formula & symmetry & system & method & remark & result & observed \\
\hline
B$_{2}$NP & I-42d & - & PET-OMAD-S (machine-learned potential) & - & G$_{Hill}$ 204.6 GPa; VRH-averaged elastic modulus E 474.7 GPa; elastic stiffness c11 472.3 GPa; elastic stiffness c12 119.6 GPa; elastic stiffness c13 118.1 GPa; elastic stiffness c33 440.0 GPa & - \\
HfCuNi$_{3}$Zn & R3m & - & r2SCAN & - & volume per atom 12.7 Å³ per atom & - \\
SrCaAl2Si2O8F2 & C2 & -2.25% biaxial strain in the (010) plane & G0W0+BSE & - & n$_{BSE}$(589 nm) 1.706 & - \\
PdPtNi$_{8}$ & P4/m & - & PBEsol+SOC & - & magnetization M 0.58 μ_B/atom & - \\
Zr2N2Te & P63/mmc & -1% biaxial strain in the (0001) plane & rev-vdW-DF2 & - & electronic DOS in a window of about ±0.2 eV centered on the Fermi energy 0.119 states/eV per atom & - \\
Ba$_{2}$WO$_{4}$ & I4/mmm & - & r2SCAN & - & electronic DOS in a window of about ±0.2 eV centered on the Fermi energy 0.350 states/eV per atom; G$_{Hill}$ 61.31 GPa; VRH-averaged elastic modulus E 159.9 GPa; elastic stiffness c11 282.0 GPa; elastic stiffness c12 84.83 GPa; elastic stiffness c13 77.61 GPa & - \\
Ga$_{2}$AlN$_{3}$ & P3m1 & - & B1WC & - & calculated energy gap 3.54 eV & Ga2AlN3 (alloy, P63mc): band gap = 4.09 eV (film, photoluminescence peak) \\
MgZn$_{3}$STe$_{3}$ & Pmm2 & - & DD-RSH-CAM & - & calculated energy gap 2.25 eV & - \\
LiAgCu & Imm2 & - & SOGGA & - & calculated energy gap 0.00 eV & - \\
ordered InP$_{0.75}$Sb$_{0.25}$ & Amm2 & -0.75% (100) biaxial strain & PBEsol & - & strain energy 1.109 meV/atom; avg. in-plane stress (+ = tension) -0.862 GPa & - \\
MgHgIn$_{2}$F$_{10}$ & P-1 & - & PBEsol & - & mean electronic dielectric constant ε$_{∞}$ 2.526; polarization-averaged long-wavelength refractive index 1.589 & - \\
In$_{3}$GaP$_{2}$Sb$_{2}$ & Cm & - & PET-OMat-S+D3(BJ) (machine-learned potential) & - & volume per atom 28.6 Å³ per atom & - \\
YAg$_{4}$Al & F-43m & - & LDA & doubtful: it includes the strain energy of another functional's geometry & ΔH$_{f}$ -0.19 eV per atom & - \\
rock-salt HfN & Fm-3m & +1.2% uniaxial strain along [111] & PBEsol & - & volume per atom 11.4 Å³ per atom & unstrained HfN (Fm-3m): volume = 11.53 Å³/atom (diffraction) \\
CsScTe$_{2}$ & P6$_{3}$/mmc & - & r2SCAN & without LO-TO splitting & maximum zone-center phonon frequency (no LO-TO splitting) 244 cm⁻¹ & - \\
NaAgYInI$_{6}$ & R3 & -1% (0001) biaxial strain & HSE06 & - & calculated minimum direct energy gap 3.351 eV; strain energy 0.553 meV/atom; avg. in-plane stress (+ = tension) -0.220 GPa & - \\
Zr$_{3}$NiIn$_{2}$ & P-3m1 & - & LDA & - & electronic DOS in a window of about ±0.2 eV centered on the Fermi energy 1.058 states/eV per atom; max. atomic spin moment m$_{s}$ 0.000 Bohr magnetons & - \\
A15 V$_{3}$Pt & Pm-3n & uniaxial strain ε = +1.5% along [110] & HSE06 & - & calculated energy gap 0.00 eV & unstrained V3Pt (Pm-3n): band gap = 0 eV (a metal, no gap) \\
BaCoNiAs$_{2}$ & I-4m2 & - & SevenNet-0 (machine-learned potential) & - & G$_{Hill}$ 20.69 GPa; VRH-averaged elastic modulus E 56.43 GPa; elastic stiffness c11 111.9 GPa; elastic stiffness c12 43.89 GPa; elastic stiffness c13 60.28 GPa; elastic stiffness c33 74.64 GPa & - \\
PtAu$_{2}$ & C2/m & uniaxial strain ε = +2.4% along [100] & HSEsol & - & electronic DOS in a window of about ±0.2 eV centered on the Fermi energy 0.329 states/eV per atom; σ (uniaxial, tension positive) 1.626 GPa & - \\
ordered Si$_{0.5}$Ge$_{0.5}$ & R3 & - & r2SCAN & - & volume per atom 19.6 Å³ per atom & - \\
TlF & P4/nmm & under an applied pressure of 1 GPa & LDA & - & volume per atom 18.4 Å³ per atom & TlF (P4/nmm) at ambient pressure: volume = 21.91 Å³/atom (diffraction) \\
InGa$_{3}$AlSb$_{5}$ & Imm2 & - & PBEsol & - & volume per atom 29.8 Å³ per atom & - \\
Ca$_{2}$PdIn & P4/mmm & - & TPSS & - & electronic DOS in a window of about ±0.2 eV centered on the Fermi energy 0.480 states/eV per atom; Fermi-surface average of v$_{F}$ 6.641 10⁵ m/s & - \\